HSE06 gives the Cu2MgSc(10-10) surface (space group P6_3/mmc) (3.8 Å thin film) a calculated band gap of 0.00 eV. HSE06 predicts that the AgS2Ta(10-10) surface (space group P6_3/mmc) (11.4 Å thin film) has a calculated band gap of 0.00 eV. vdW-DF2 gives AsCs2H4O8P (space group C2) a calculated band gap of 4.25 eV. HISS gives the orthorhombic InO3Y(0 0 1) surface (10.9 Å thin film) a calculated band gap of 4.10 eV. As measured, bulk InO3Y (P63cm) has a band gap of 3.8 eV (powder, diffuse reflectance edge). r2SCANh predicts that Ag3CuMo2Te8 (space group F222) has a calculated band gap of 0.53 eV. r2SCAN gives the Cu2GeO3(0 1 0) surface (space group Cc) (10.6 Å thin film) a calculated band gap of 0.60 eV. HISS gives the Ba2Cd(1 1 0) surface (space group I4/mmm) (11.9 Å thin film) a calculated band gap of 0.00 eV. PBEsol+DMFT predicts that the CaO3Ru(11-20) surface (space group R-3c) (5.5 Å thin film) has a calculated band gap of 0.00 eV. Measurements on bulk CaO3Ru (Pnma) find a band gap of 0 eV (a metal, no gap). r2SCAN+SOC predicts that the Ba2Br2CN2(0 1 0) surface (space group C2/m) (11.5 Å thin film) has a calculated band gap of 3.50 eV. HSE06 predicts that AgHgRbSe2 (space group C2/m) has a calculated band gap of 0.84 eV. HSE06 gives Ga2OY6 (space group Fm-3m) a calculated band gap of 0.00 eV. PBEsol predicts that the Br4HgTi2(0 1 0) surface (space group C2/m) (6.9 Å thin film) has a calculated band gap of 0.21 eV. HSEsol predicts that Mn2Pt6Ni (space group Fmmm) (remark: not the ground state) has a calculated band gap of 0.00 eV. HISS predicts that the AlLaMgPd2(1 0 0) surface (space group P4/nmm) (12.8 Å thin film) has a calculated band gap of 0.00 eV. PBEsol+DMFT predicts that Co5IrRh2 (space group I4/mmm) has a calculated band gap of 0.00 eV. HISS predicts that scheelite-type O4ScV has a calculated band gap of 4.85 eV. As measured, O4ScV (I41/amd) has an optical gap of 3.49 eV (77 K, lowest band of the luminescence excitation spectrum). HSE06 predicts that the Ni3Pt4Ta2(0 0 1) surface (space group C2/m) (22.6 Å thin film) has a calculated band gap of 0.00 eV. HSE06 gives a (11-20)-oriented slab of AlSr (about 9 Å thick, with indium in place of the outermost aluminum) a calculated band gap of 0.00 eV. PBEsol+DMFT predicts that BCo2 (space group I4/mmm) has a calculated band gap of 0.00 eV. In experiments on BCo2 (I4/mcm), the band gap is 0 eV (a metal, no gap). HSE06 gives the BeF3Rb(0 0 1) surface (space group P2_12_12_1) (18.8 Å thin film) a calculated band gap of 8.31 eV. PBEsol gives the CaCu2Ga4Y(0 1 0) surface (space group Amm2) (10.6 Å thin film) a calculated band gap of 0.00 eV. HISS gives the (110) surface of Cs2NaTiF6 (space group Fm-3m) (6.2 Å film) a calculated band gap of 3.80 eV. r2SCAN gives the (111) surface of Cs2PoI6 (space group Fm-3m) (20.3 Å film) a calculated band gap of 1.92 eV. r2SCAN gives the BiCaClO2(1 1 0) surface (space group P2_1/m) (10.2 Å thin film) a calculated band gap of 3.55 eV.